First-principles data

Q: What does r2SCAN+U give for orthorhombic CrTiF₇ (space group Imma)?
A: The site magnetic moment (max.) is 2.40 μB, the net magnetization is 0.00 T and the energy change from FM to the most stable non-FM ordering is -3.9 meV per magnetic atom.

Task: estimate the r2SCAN meta-GGA result for hexagonal CsNb$_3$Se$_6$ (space group No. 182).
Answer: site magnetic moment (max.) 0.41 μB, net magnetization 0.00 T, modulus of the electron spin polarization P(E$_F$) 0.0 % and energy change from FM to the most stable non-FM ordering 0.0 meV per magnetic atom

Task: estimate the r2SCAN+rVV10 result for orthorhombic LiEuInS$_3$ (space group No. 63) (remark: the magnetic order is undecided).
Answer: site magnetic moment (max.) 6.85 μB, net magnetization 0.63 T, modulus of the electron spin polarization P(E$_F$) 91 % and energy change from FM to the most stable non-FM ordering 1 meV per magnetic atom

Q: What does r2SCAN+rVV10 give for trigonal Lu$_2$OCl (space group No. 164)?
A: The site magnetic moment (max.) is 0.20 μB, the net magnetization is 0.00 T and the energy change from FM to the most stable non-FM ordering is -3.7 meV per magnetic atom.

Q: What does r2SCAN meta-GGA give for monoclinic Mn$_2$Pt$_3$(CN)$_6$ (space group No. 12)?
A: The site magnetic moment (max.) is 4.06 μB, the net magnetization is 0.00 T, the modulus of the electron spin polarization P(E$_F$) is 0.0 % and the energy change from FM to the most stable non-FM ordering is -60 meV per magnetic atom.

Task: estimate the r2SCAN meta-GGA result for tetragonal Mn$_2$TlAsTe (space group No. 99).
Answer: site magnetic moment (max.) 4.02 μB, net magnetization 0.00 T and energy change from FM to the most stable non-FM ordering -395 meV per magnetic atom

Task: estimate the DFT (PBE) result for orthorhombic ZrMnP (space group No. 62).
Answer: site magnetic moment (max.) 1.95 μB, net magnetization 0.52 T, modulus of the electron spin polarization P(E$_F$) 23 % and energy change from FM to the most stable non-FM ordering 34 meV per magnetic atom
As measured, ZrMnP (Pnma) has a net moment of 0.633 μB/atom (at 50 K, by magnetometry, on a single crystal).

Q: What does r2SCAN+D4 give for patronite vanadium tetrasulfide (space group No. 15)?
A: The site magnetic moment (max.) is 0.96 μB, the net magnetization is 0.00 T and the energy change from FM to the most stable non-FM ordering is -119 meV per magnetic atom.